First-principles data

compound	space group	case	functional	remark	atomic volume [Å³/atom]	experiment
orthorhombic C4 Si3 Ti1	Amm2	under biaxial strain of -2% in the (001) plane	GGA-PBEsol	-	11	-
tetragonal Al2 Bi5 Ga3	I-4m2	-	GGA-PBEsol	-	32	-
tetragonal Ga2 La1 Ni2	I4/mmm	-	LDA	-	17	-
kesterite copper cadmium germanium selenide	-	-	HSE	-	24	-
trigonal Al3 P1 Sb2	P3m1	-1.6% uniaxial strain parallel to [0001]	PET-OMAD-S (machine-learned potential)	-	26	-
orthorhombic Pt1 Rh1 Ru1 V1	Pmmm	-	PET-OMAD-S (machine-learned potential)	-	14	-
rhombohedral Fr1 I2 K1	R-3m	under biaxial strain of +3% in the (0001) plane	BEEF-vdW	-	58	-
triclinic Ag2 B1 Ga1 S3 Se1	P1	-	r2SCAN+D3(BJ)	-	19	-
monoclinic nickel monosilicide (NiSi)	C2/m	-	CHGNet 0.3.0 (machine-learned potential)	-	13	NiSi (Pnma): volume = 12.15 Å³/atom (diffraction)
tetragonal F2 Se1 Sr2	I4/mmm	-	r²SCAN	-	21	-
orthorhombic Al1 Ga5 N6	Cmmm	under biaxial strain of -2% in the (001) plane	GGA-PBEsol	-	9	-
tetragonal Ge1 Nb1 Pd1	I4mm	-	AM05	-	15	-
monoclinic As4 Ga2 In3 P1	Cm	-	r²SCAN	-	26	-
monoclinic Ag2 K1 S1 Sb1 Se3	Cm	-	PET-MAD-S 1.6 (machine-learned potential)	doubtful: it relaxed to a cell whose proportions differ from the given one's by over 8%	28	-
scheelite-type sodium bismuth tungstate	I-4	-	MS-B86bl	-	14	-
HfTa2VC3	R3m	-	GGA-PBEsol	-	12	-
wurtzite aluminum arsenide	P63mc	3 GPa	MS2	-	22	AlAs (F-43m) at ambient pressure: volume = 22.67 Å³/atom (diffraction)
RbCrS2	R3m	+2% biaxial strain in the (10-10) plane	MS-PBEl	-	23	-
BeCN2	I-42d	-	PET-OMat-S (machine-learned potential)	-	10	-
Mg3ZnSe2Te2	R3m	-	PET-OMat-S (machine-learned potential)	-	29	-
stannite Cu2CdSnTe4	-	-	MACE-MPA-0 (machine-learned potential)	-	31	-
C2N2	Pbca	at 3 GPa	rVV10	-	13	-
hexagonal Mo1 N6 Ti5	P-62m	-	BEEF-vdW	-	10	-
trigonal H1 In1 Sn1 Sr1	P3m1	-	GGA-PBEsol	-	24	-